Simulation summary

Task: estimate the r2SCAN result for AgMgPdY (F-43m).
Answer: electron-phonon coupling constant λ 0.801 and electrons' mean free path at 300 K 4.396 nm

Q: What does PBEsol give for C3Ti4 (Cmmm)?
A: The electron-phonon coupling constant λ is 0.285 and the electrons' mean free path at 300 K is 8.741 nm.

Task: estimate the r2SCAN result for Al5NbTi2 (Pmmm).
Answer: electron-phonon coupling constant λ 0.229 and electrons' mean free path at 300 K 11.87 nm

When unstrained In (I4/mmm) is measured, the electron–phonon coupling constant is 0.805 (inversion of superconducting tunnelling spectra).
Task: estimate the r2SCAN result for body-centered tetragonal indium ((100) biaxial strain, ε = -1.5%).
Answer: electron-phonon coupling constant λ 1.106 and electrons' mean free path at 300 K 7.959 nm

Q: What does r2SCAN give for AlNb6V (Cmmm)?
A: The electron-phonon coupling constant λ is 0.960 and the electrons' mean free path at 300 K is 1.861 nm.

Q: What does r2SCAN give for Rh3Sn (Pm-3m)?
A: The electron-phonon coupling constant λ is 0.459 and the electrons' mean free path at 300 K is 4.475 nm.

Q: What does r2SCAN give for AgAlMg (Cmcm)?
A: The electron-phonon coupling constant λ is 0.467 and the electrons' mean free path at 300 K is 11.10 nm.

Measurements on Au (Fm-3m) find an electron–phonon coupling constant of 0.13 (femtosecond pump-probe reflectivity).
Q: What does r2SCAN give for Au (Fm-3m)?
A: The electron-phonon coupling constant λ is 0.210 and the electrons' mean free path at 300 K is 30.76 nm.

Q: What does PBEsol give for C2NbTi (Pmmn) (in the ZrTiC2 lattice)?
A: The electron-phonon coupling constant λ is 0.687 and the electrons' mean free path at 300 K is 4.003 nm.

Task: estimate the r2SCAN result for L12 Pd3Pt (Pm-3m).
Answer: electron-phonon coupling constant λ 0.451 and electrons' mean free path at 300 K 6.388 nm

Task: estimate the r2SCAN result for InRh2Y2 (Immm).
Answer: electron-phonon coupling constant λ 0.498 and electrons' mean free path at 300 K 5.159 nm

Task: estimate the r2SCAN result for C2Nb2Ta (Immm).
Answer: electron-phonon coupling constant λ 0.337 and electrons' mean free path at 300 K 8.270 nm

Q: What does r2SCAN give for BaSr3Pd (Pm-3m)?
A: The electron-phonon coupling constant λ is 0.179 and the electrons' mean free path at 300 K is 11.07 nm.

Task: estimate the r2SCAN result for Al7Pt (P2/m).
Answer: electron-phonon coupling constant λ 0.474 and electrons' mean free path at 300 K 11.69 nm

Task: estimate the PBEsol result for Nb2Ti2CN2 (Imm2) (on the lattice of Nb2Mo2CN2).
Answer: electron-phonon coupling constant λ 0.550 and electrons' mean free path at 300 K 3.525 nm

Experimentally, Cu (Fm-3m) has an electron–phonon coupling constant of 0.13 (tunnelling).
Q: What does r2SCAN give for copper (Fm-3m)?
A: The electron-phonon coupling constant λ is 0.126 and the electrons' mean free path at 300 K is 40.66 nm.

Task: estimate the r2SCAN result for Ir2TaTi3 (Cmmm).
Answer: electron-phonon coupling constant λ 0.444 and electrons' mean free path at 300 K 9.011 nm

Q: What does r2SCAN give for TiW2Ru (Immm)?
A: The electron-phonon coupling constant λ is 0.356 and the electrons' mean free path at 300 K is 10.20 nm.

As measured, W (Im-3m) has an electron–phonon coupling constant of 0.26 (femtosecond pump-probe reflectivity).
Q: What does r2SCAN give for tungsten (Im-3m)?
A: The electron-phonon coupling constant λ is 0.254 and the electrons' mean free path at 300 K is 19.47 nm.

Q: What does r2SCAN give for C2TaZr2 (C2/c) (in the Ti2TaC2 lattice)?
A: The electron-phonon coupling constant λ is 0.391 and the electrons' mean free path at 300 K is 7.378 nm.

Task: estimate the r2SCAN result for AlCuMo5Ru (Pmm2).
Answer: electron-phonon coupling constant λ 0.520 and electrons' mean free path at 300 K 3.930 nm

Q: What does r2SCAN give for BRh6Sc2 (Fm-3m) (in the Ti2Rh6B lattice)?
A: The electron-phonon coupling constant λ is 0.256 and the electrons' mean free path at 300 K is 10.40 nm.

Q: What does PBEsol give for Ba2NaSr (Pmmm) (in the Ba2SrCa lattice)?
A: The electron-phonon coupling constant λ is 0.299 and the electrons' mean free path at 300 K is 6.319 nm.

Task: estimate the r2SCAN result for Ti2WCu (Fm-3m).
Answer: electron-phonon coupling constant λ 0.319 and electrons' mean free path at 300 K 5.958 nm